First-principles data

Mg2CrWO6 in P1
functional: r²SCAN+U
bulk modulus: 196 GPa

theta-CuGa2
functional: r2SCAN meta-GGA
shear modulus: 48 GPa
Young's modulus: 123 GPa

Sc2ZrRu intermetallic in P4/mmm, no. 123
functional: r2SCAN meta-GGA
volume: 20.1 Å³/atom

SiO2 in R-3m, no. 166, spin polarization neglected
functional: r²SCAN+rVV10
volume: 14.4 Å³/atom
observed: SiO2 (P3221): volume 12.55 Å³/atom (diffraction)

Cu2RhIrRe2S8 in I-4, no. 82
functional: HSE06 hybrid DFT
net moment: 0.00 μB/atom

AuInMoS4 (gold indium molybdenum sulfide) in P1, no. 1
functional: r²SCAN+rVV10
density: 5.98 g/cm³
energy above competing phases: 65 meV/atom
cohesive energy: 4.19 eV/atom

Sr2Y2Se5 (strontium yttrium selenide) in C2/m, no. 12, spin polarization neglected
functional: r2SCAN meta-GGA
energy of formation: -2.27 eV/atom

CaPtOF2 in Pmn2_1, no. 31
functional: r2SCAN meta-GGA
net moment: 0.00 μB/atom

Mn2N3 in P-3m1
functional: r2SCAN meta-GGA
shear modulus: 24 GPa
Young's modulus: 64 GPa

Mg2Mn2GeSi in P4mm, no. 99
functional: r2SCAN meta-GGA
shear modulus: 47 GPa
Young's modulus: 115 GPa

Ta2Se5 (tantalum selenide) in C2/m, no. 12
functional: r²SCAN+rVV10
volume: 21.6 Å³/atom

PtHg intermetallic in P4/n, no. 85
functional: a Pourbaix diagram (r²SCAN, with tabulated energies of ions and oxides)
share of its atoms other than O and H that dissolve or leave as gas at pH 1 and 0.8 V: 0.00 %
volume of the solids with oxygen that it turns into at pH 1 and 0.8 V, over its own: 0.0
driving force to decompose in water at pH 1 and 0.8 V: 0.11 eV per atom